## L12 Pt3Ni
PET-OMat-S (machine-learned potential) results
volume: 14.5 Å^3/atom

## Rh2SrSiGe (space group Cm, no. 8)
DFT (r2SCAN) results
volume: 18.6 Å^3/atom

## Mg2Sc6O (magnesium scandium oxide) (space group Fm-3m, no. 225), under biaxial strain of -1.2% in the (001) plane
DFT (r2SCAN) results
volume: 20.6 Å^3/atom

## ordered In0.625Ga0.375Se0.875S0.125 (space group P3m1, no. 156), under biaxial strain of +2.4% in the (0001) plane
HSE06+D3 results
volume: 28.7 Å^3/atom

## beta-MgMoO4 (space group C2/m), -2.25% biaxial strain in the (001) plane
DFT (r2SCAN) results
volume: 12.9 Å^3/atom
experiment: unstrained MgMoO4 (C2/m): volume = 13.23 Å³/atom (293 K, diffraction)

## intermetallic Ta5WCo4 (space group P4/mmm, no. 123)
DFT (r2SCAN) results
volume: 14.6 Å^3/atom

## intermetallic MgZrRuRh (space group P-42m, no. 111)
hybrid DFT (HSE06) results
volume: 15.9 Å^3/atom

## intermetallic Ni4Ag3 (space group I4/mmm, no. 139)
PET-OMat-S (machine-learned potential) results
volume: 13.7 Å^3/atom

## rock-salt CdO, under biaxial strain of +1% in the (110) plane
hybrid DFT (HSE06) results
volume: 13.2 Å^3/atom
experiment: unstrained CdO (Fm-3m): volume = 12.94 Å³/atom (diffraction)

## ordered Mg0.2Cd0.4Hg0.4S (space group R3m, no. 160), at a pressure of 6 GPa
DFT-PBEsol results
volume: 22.7 Å^3/atom

## intermetallic Sc2Co3Fe (space group P6_3/mmc, no. 194)
DFT-PBEsol results
volume: 13.2 Å^3/atom

## K4Na5Fe3F18 (space group P-3m1)
PBE+U results
volume: 15.5 Å^3/atom